{"compound": "Ni2Nb2GeSi", "space_group": "P4mm", "system": "neutral niobium vacancy defect (next to 1 Ge, 4 Nb, 4 Ni and 4 Si), 24-atom cell, from the pure elements", "method": "r²SCAN", "E_f [eV]": 3.19}
{"compound": "ZrHfCSi", "space_group": "P4/mmm", "method": "MS-B86bl", "remark": "doubtful: it includes the strain energy of another functional's geometry", "E_form [eV per atom]": -0.38}
{"compound": "Ti3C2O", "space_group": "C2/m", "system": "tin substitutional on titanium (site 1 of 2), 1 in 18", "method": "OFR2", "average DOS within approximately ±0.4 eV of the Fermi level [states/eV per atom]": 0.350}
{"compound": "BaPb5HfO8 (barium lead hafnium oxide)", "space_group": "Immm", "method": "r²SCAN", "calculated VBM–CBM gap [eV]": 1.23}
{"compound": "ordered Si3.5Ge1.5C2", "space_group": "P1", "system": "phosphorus substitutional on carbon (site 1 of 4), 1 in 8", "method": "LDA", "remark": "doubtful: it includes the strain energy of another functional's geometry", "substitution energy E_sub [eV]": 0.35}
{"compound": "BiYSb4O8BrCl", "space_group": "I4mm", "method": "SevenNet-0 (machine-learned potential)", "K_0 [GPa]": 60}
{"compound": "Ni8In2Bi", "space_group": "P4/mmm", "system": "neutral Ni vacancy (site 3 of 3), 44-atom cell", "method": "r²SCAN", "mean radial shift ⟨Δr⟩ of the defect's first neighbours (negative if inward) [Å]": 0.005, "largest host-atom relaxation distance [Å]": 0.155}
{"compound": "Hf-Sn compound Hf8Sn", "space_group": "I4/mmm", "system": "(1 0 0) slab, 18.9 Å film", "method": "HSE06", "average DOS within approximately ±0.2 eV of the Fermi level [states/eV per atom]": 0.700}
{"compound": "ordered Ga0.25Al0.75N", "space_group": "P-4m2", "measured": "Ga0.25Al0.75N (alloy, wurtzite, P63mc): band gap = 5.25 eV (film, 300 K, deep-UV photoluminescence)", "method": "r2SCAN+D3(BJ)", "calculated largest energy gap near the Fermi level [eV]": 3.827, "calculated HOMO-LUMO gap [eV]": 3.827}
{"compound": "Mo2CoB2", "space_group": "Immm", "system": "(100) surface, 6.3 Å film", "method": "PBEsol", "average DOS within approximately ±0.2 eV of the Fermi level [states/eV per atom]": 0.670}
{"compound": "Fe-Co-Pt compound FeCo4Pt", "space_group": "P6/mmm", "method": "r²SCAN", "remark": "without LO-TO splitting", "highest optical phonon frequency at Γ [cm-1]": 288}
{"compound": "Ba2CuGa3Ge4 (barium copper gallium germanide)", "space_group": "P-4m2", "system": "lanthanum substitutional on barium, 25% La", "method": "r²SCAN", "remark": "doubtful", "average DOS within approximately ±0.4 eV of the Fermi level [states/eV per atom]": 0.318}
{"compound": "(1 1 0)-oriented Sn2PbSSe2 surface", "space_group": "I4/mmm", "system": "14.8 Å film", "method": "PBEsol", "surface energy γ [J/m²]": 0.29}
{"compound": "NbMo2ReS8 (niobium molybdenum rhenium sulfide)", "space_group": "Pmm2", "system": "selenium substitutional on sulfur (next to 1 Mo and 2 Re), 1 in 16", "method": "r²SCAN", "remark": "doubtful: it includes the strain energy of another functional's geometry", "substitution energy E_sub [eV]": 0.26}
{"compound": "Zr3TaN2", "space_group": "Cmcm", "system": "neutral N vacancy (next to 1 Ta and 5 Zr), 24-atom cell", "method": "r²SCAN", "mean radial shift ⟨Δr⟩ of the defect's first neighbours (negative if inward) [Å]": 0.034, "largest host-atom relaxation distance [Å]": 0.060}
{"compound": "Fe2GeO5", "space_group": "Cmcm", "method": "WC", "calculated VBM–CBM gap [eV]": 0.00}